Simulation summary

ordered Mg₀.₆Hg₀.₄Se [I4̄m2]; r2SCANh; atomic volume 27.4 Å³ per atom
ZnNiF₆ [R3̄]; r2SCAN+rVV10; atomic volume 10.8 Å³ per atom
Y₃As₂S [Immm]; r2SCAN+rVV10; atomic volume 23.3 Å³ per atom
Pb₂WO₅ [C2/m]; r²SCAN; atomic volume 17.6 Å³ per atom
BaMnO₂I [Cmcm]; r2SCAN+U; atomic volume 24.2 Å³ per atom
Sr₃Ga₂N₄ [Pnna]; HSE06; atomic volume 16.1 Å³ per atom
orthorhombic palladium disulfide; r2SCAN+rVV10; atomic volume 19.1 Å³ per atom; vs lab value: volume = 18.99 Å³/atom (diffraction)
Ca₃Mo₂O₇ [Cc]; r2SCAN+U; atomic volume 12.7 Å³ per atom
SrIn₂P₂ [P6₃/mmc]; r²SCAN; atomic volume 26.4 Å³ per atom; vs lab value: volume = 25.86 Å³/atom (90 K, diffraction)
Ni₂Te [P4/nmm], non-spin-polarized; r2SCAN+rVV10; atomic volume 14.6 Å³ per atom
CdBiAs [P1]; r2SCAN+rVV10; atomic volume 26.3 Å³ per atom
HgSnS [Pmn2₁]; HSE06; atomic volume 29.1 Å³ per atom
BaRh₂Si₉ [C2/c]; HSEsol; atomic volume 16.8 Å³ per atom
MgPd₂ [Cmcm]; r2SCAN+rVV10; atomic volume 15.2 Å³ per atom
Mg₂HgTe₃ [Cc]; r2SCAN+rVV10; atomic volume 33.8 Å³ per atom
inverse spinel nickel gallium oxide [Imma]; r2SCAN+U; atomic volume 10.1 Å³ per atom
Y3GaTe2 [Immm]; HSE06; atomic volume 28.2 Å³ per atom
magnesium indium telluride [I4̄]; HSE06; atomic volume 36.1 Å³ per atom
V₂RuC [P6₃/mmc]; r²SCAN; atomic volume 11.3 Å³ per atom
β-Ag2Te [P21/c]; r2SCAN+rVV10; atomic volume 22.5 Å³ per atom; vs lab value: volume = 22.58 Å³/atom (295 K, diffraction)
Rb₂U₃O₈(TeO₃)₂ [P1̄]; r2SCAN+rVV10; atomic volume 17.4 Å³ per atom; vs lab value: volume = 17.52 Å³/atom (diffraction)
Sr₅Ge₂N₆ [C2/c]; r²SCAN; atomic volume 17.5 Å³ per atom
LiYMgMoO₆ [P2₁]; r²SCAN; atomic volume 11.1 Å³ per atom
Heusler ScNi2Sn [Fm-3m]; r2SCAN+rVV10; atomic volume 14.8 Å³ per atom; vs lab value: volume = 15.10 Å³/atom (diffraction)